[B3LYP] Cs2CO3 (cesium carbonate) [P21/c] (remark: it relaxed far from the starting structure): lattice constant a = 6.282 Å, lattice constant b = 10.654 Å, lattice constant c = 8.302 Å, cell angle β = 92.46 degrees
[DFT-HSE06] tetragonal bismuth oxychloride [P4/nmm]: calculated least direct gap = 4.27 eV; vs experiment: smallest direct gap = 3.5 eV (298 K, optical absorption)
[DFT-r2SCAN] 9R-BaRuO3 [R-3m]: energy of formation = -2.04 eV/atom
[SCAN] B1 lanthanum nitride: longitudinal speed of sound = 5.78 km/s, transverse speed of sound = 3.25 km/s, Debye temperature = 407 K; vs experiment: Debye temperature = 300 K (B1, calorimetric, computed per mole of metal atoms only, low-temperature specific heat)
[revPBE+D3] c-boron nitride: highest phonon at Γ with LO-TO splitting = 1289 cm⁻¹, LO phonon at Γ = 1289 cm⁻¹; vs experiment: zone-centre LO phonon = 161.7 meV (zincblende)
[LAK] Nb2C [Pnma]: energy of formation = -0.58 eV/atom; vs experiment: Nb2C (phase not stated): formation enthalpy = -186.3 kJ/mol (298 K)
[HSEsol] GdAs (gadolinium arsenide) [Fm-3m]: energy of formation = -1.74 eV/atom; vs experiment: formation enthalpy = -1.61 eV/atom (NaCl structure)
[DFT (LDA)] LiSrBO3 [P21/c]: energy of formation = -2.94 eV/atom
[optB86b-vdW] AgIO3 (silver iodate) [Pca21]: calculated band gap = 2.21 eV; vs experiment: band gap = 3.4 eV (approximate value)
[DFT-PBE] tetragonal Heusler Rh2FeSn: lattice constant c = 7.085 Å; vs experiment: a = 4.15, c = 6.91 Å
[BLYP] γ-titanium aluminide [P4/mmm]: isotropic shear modulus = 61.1 GPa, isotropic Young's modulus = 153 GPa, isotropic Poisson's ratio = 0.254, elastic constant C11 = 179 GPa, elastic constant C12 = 60.3 GPa, elastic constant C13 = 75.0 GPa; vs experiment: TiAl (γ, P4/mmm): shear modulus = 70.1 GPa, Young's modulus = 170 GPa (approximate value), Poisson's ratio = 0.238
[r²SCAN0] KBH4 [P42/nmc]: volume = 11.9 Å³/atom; vs experiment: volume = 12.01 Å³/atom (diffraction)
[OFR2] Ag (silver): isotropic shear modulus = 32.1 GPa, isotropic Young's modulus = 88.2 GPa, isotropic Poisson's ratio = 0.375, elastic constant C11 = 141 GPa, elastic constant C12 = 106 GPa, elastic constant C13 = 106 GPa; vs experiment: shear modulus = 30.3 GPa (293 K, isotropic aggregate), Young's modulus = 81 GPa (fcc, 293 K), Poisson's ratio = 0.38 (bulk), C11 = 122.2 GPa (single crystal), C12 = 93.4 GPa (A1, single crystal, 298 K, adiabatic)
[B3LYP] Cd2Re2O7 [Fd-3m]: Debye temperature = 461 K; vs experiment: Debye temperature = 458 K
[DFT-r2SCAN] MoPt [Pmma]: volume = 15.1 Å³/atom
[HSE06+D3] CeMoO4Cl [Pc] (remark: D3 may have made this false): volume = 15.3 Å³/atom; vs experiment: volume = 15.71 Å³/atom (297 K, diffraction)
[vdW-DF-cx] Ba3Bi2TeO9 [P-3c1]: calculated least direct gap = 2.18 eV
[RPBE] Eu3S4 (europium(II,III) sulfide) [I-43d]: energy of formation = -1.82 eV/atom
[B3LYP] Ag5IO6 (silver orthoperiodate) [R-3c]: calculated least direct gap = 1.49 eV; vs experiment: band gap = 1.4 eV (optical)
[RPBE] zinc-blende ZnSe [F-43m]: TO phonon at Γ = 184 cm⁻¹; vs experiment: zone-centre TO phonon = 210 cm⁻¹ (zincblende, 300 K)
[optB88-vdW] Ti3GeC2 [P63/mmc]: elastic constant C33 = 327 GPa, elastic constant C44 = 130 GPa, elastic constant C66 = 130 GPa
[r²SCAN+rVV10] tolbachite (copper(II) chloride): spin moment of Cu = 0.57 μB; vs experiment: ordered moment = 0.5 μB (monoclinic layered, for Cu, 2 K, neutron powder diffraction)
[AM05, Reuss's bound, as under hydrostatic pressure] brucite (magnesium hydroxide): bulk modulus = 37 GPa; vs experiment: bulk modulus = 39.6 GPa (brucite)
[DFT-PBEsol] NaCl-type strontium oxide: volume = 16.8 Å³/atom; vs experiment: volume = 17.19 Å³/atom (298 K, diffraction)